Calculated properties

According to G0W0 with spin-orbit coupling, Th3SbN3 (space group C2/m) has a theoretical E_g of 1.32 eV.
According to DD-r²SCANH with spin-orbit coupling, Hf2GeSiO8 (space group I-4m2) has a theoretical E_g of 8.19 eV.
According to HSE06, NaScTe2 (space group R-3m) has a theoretical E_g of 1.41 eV. As measured, NaScTe2 (R-3m) has a band gap of 1.2 eV (powder, optical absorption).
At the HSEsol level, NaCl-type CdS shows a theoretical E_g of 1.10 eV. In the lab, CdS (phase not stated) shows a band gap of 2.42 eV (direct, bulk).
At the r²SCAN+U level, CrNbMo2O10 (space group P21/m) shows a theoretical E_g of 2.32 eV.
According to an optimally tuned hybrid with spin-orbit coupling, NaCl-type MgSe has a theoretical E_g of 3.17 eV. Measurements on MgSe (zinc blende, F-43m) find a band gap of 4.05 eV (300 K).
At the HSE06 level, GdVAs30Te16Se32 (space group Cm) shows a theoretical E_g of 1.03 eV.
According to r²SCANh, Ag2CdGeTe2Se2 (space group C2) has a theoretical E_g of 0.77 eV.
At the optB86b-vdW level, Cs2La2AsS2 (space group R-3m) shows a theoretical E_g of 0.00 eV.
At the r2SCAN level, MgCrO4 (space group P-1) shows a theoretical E_g of 2.99 eV.
At the HSE06 level, GeTe2 (space group I-42d) shows a theoretical E_g of 0.79 eV. When GeTe2 (phase not stated) is measured, the optical gap is 0.84 eV (film, annealed at 60 °C, partly crystallised, Tauc plot).
At the r2SCAN level, LaCoSi3 (space group I4mm) shows a theoretical E_g of 0.00 eV.